DFT results

We ran DFT-LDA on Co2AgAl (space group P4/mmm) and found that its cell volume per atom is 12.1 Å^3/atom. We ran HSE on RbGdSeS (space group P2/m) and found that its total magnetic moment per atom is 1.75 μ_B/atom. When MgZnO2 (space group P3m1) (1 + 1 superlattice) is calculated with HSE, the G_H is 49.34 GPa, the modulus of elasticity (Hill average) is 131.9 GPa, the Poisson's ratio (Hill) is 0.337, the v_L (polycrystal) is 6.864 km/s, the speed of sound (shear waves, polycrystal) is 3.405 km/s and the elastic Debye temperature θ_D is 498.8 K. When AlS (space group I4/mmm) is calculated with PBE0, the theoretical bandgap energy is 1.88 eV. We ran WC on LaRuIrAsSi (space group P4mm) (1/1 superlattice) and found that its reflectance R at λ = 589 nm is 46.44 %, its real refractive index (589 nm) is 3.459, its k (589 nm) is 2.439, its real refractive index (193 nm) is 2.056 and its k (193 nm) is 2.148. We ran PET-MAD-S 1.6 (machine-learned potential) on ordered CsCuS0.5Se0.5 (space group Amm2) and found that its incompressibility is 16 GPa. When ordered Pd2Ge0.5Si0.5 (space group P4/mmm) is calculated with MS2, the density of states within about 0.4 eV of the Fermi energy is 0.363 states/eV per atom. When Nb2CoIrSi2 (space group P-4m2) (1/1 superlattice) is calculated with GGA-PBEsol, the incompressibility is 213 GPa. We ran WC on LiAuSe (space group Cmcm) (remark: doubtful: it includes the strain energy of another functional's geometry) and found that its ΔE_f is -0.56 eV atom⁻¹. When full-Heusler Sr2AuBi is calculated with GGA-PBEsol, the cell volume per atom is 30.3 Å^3/atom. We ran HSE on NaCuMnTeSe (space group P3m1) (1 + 1 superlattice) and found that its cell volume per atom is 23.8 Å^3/atom. We ran GGA-PBEsol on CoIrNiPtCu6 (space group P1) (2/2 superlattice) and found that its density is 12.38 g/cm3, its average nearest-neighbor distance is 2.515 Å, its unit cell dimension a is 4.415 Å, its b-axis lattice constant is 5.142 Å, its unit-cell parameter c is 10.57 Å and its avg. distance from Co to its 12 NNs is 2.557 Å. We ran vdW-DF2 on HfTiCu3 (space group P21/m) (2 + 2 superlattice) and found that its density of states within about 0.4 eV of the Fermi energy is 0.526 states/eV per atom, its spin polarization ratio near the Fermi energy is 0.78 % and its largest local magnetic moment (spin contribution) is 0.281 μ_B. We ran PET-OMat-S (machine-learned potential) on YGe2 (space group I41/amd) and found that its cell volume per atom is 22.0 Å^3/atom. When WPtRhCo (space group Ama2) (1/1 superlattice) is calculated with rev-vdW-DF2, the density of states within about 0.4 eV of the Fermi energy is 0.870 states/eV per atom, the spin polarization ratio near the Fermi energy is -10.25 % and the largest local magnetic moment (spin contribution) is 0.800 μ_B. When FePt3 (Pm-3m) is measured, the formation enthalpy is -82.6 kJ/mol (give or take 0.024). We ran HSE on L12 FePt3 (space group Pm-3m) (remark: not the ground state; doubtful: it includes the strain energy of another functional's geometry) and found that its ΔE_f is -0.46 eV atom⁻¹. When NbIn (space group R-3m) is calculated with GGA-PBEsol, the density of states within about 0.4 eV of the Fermi energy is 0.718 states/eV per atom. When MgZnC (space group P4/nmm) (3/3 superlattice) is calculated with r²SCAN, the cell volume per atom is 12.3 Å^3/atom. When WAs (space group Pnma) is calculated with PET-OMat-S (machine-learned potential), the cell volume per atom is 16.6 Å^3/atom. When ordered K0.5Rb0.5GdSeS (space group Pm) (2/2 superlattice) is calculated with MACE-MPA-0 (machine-learned potential), the G_H is 22.40 GPa, the modulus of elasticity (Hill average) is 55.23 GPa, the Poisson's ratio (Hill) is 0.233, the v_L (polycrystal) is 3.726 km/s, the speed of sound (shear waves, polycrystal) is 2.199 km/s and the elastic Debye temperature θ_D is 234.4 K. When ordered PbSi2.5Ge2.5 (space group P-1) (2/2 superlattice) is calculated with PET-OMat-S (machine-learned potential), the incompressibility is 56 GPa. We ran GGA-PBEsol on ordered Hf0.5Zr0.5NiAuAl (space group P3m1) (3/3 superlattice) and found that its ΔE_f is -0.63 eV atom⁻¹. We ran DFT-LDA on a sheet of FeCl2 (two layers, parallel, Cl over Cl) and found that its density of states within about 0.2 eV of the Fermi energy is 0.891 states/eV per atom, its spin polarization ratio near the Fermi energy is -100 % and its largest local magnetic moment (spin contribution) is 3.539 μ_B. When Mg3Cd3Se2Te4 (space group Cm) is calculated with r²SCAN, the harmonic mean of the directional hole effective masses is 0.352 mₑ. When Pt4CoNi (space group P4/nmm) (2/2 superlattice) is calculated with GGA-PBEsol, the total magnetic moment per atom is 0.67 μ_B/atom. When CaMgGeSiN4 (space group I-4) (1/1 superlattice) is calculated with RPA@r2SCAN, the ΔE_f is -0.97 eV atom⁻¹. Experimentally, SrTiO3 (Pm-3m) has a volume of 11.91 Å³/atom (diffraction). We ran vdW-DF-cx on cubic SrTiO3 (space group Pm-3m) and found that its cell volume per atom is 11.9 Å^3/atom. We ran r2SCAN+rVV10 on ordered Ba0.5Sr0.5NiZnGe2 (space group C222) and found that its cell volume per atom is 19.1 Å^3/atom. We ran TPSS on Ti2Cr (space group I4/mmm) and found that its cell volume per atom is 14.7 Å^3/atom. When VWBC (space group Pmm2) (2 + 2 superlattice) is calculated with DFT-LDA, the density of states within about 0.4 eV of the Fermi energy is 0.504 states/eV per atom. When ScTi2Co (space group P2_1/m) is calculated with GGA-PBEsol, the density of states within about 0.4 eV of the Fermi energy is 1.251 states/eV per atom. We ran DFT-LDA on TlKS (space group Pnma) (remark: doubtful: it includes the strain energy of another functional's geometry) and found that its ΔE_f is -0.88 eV atom⁻¹.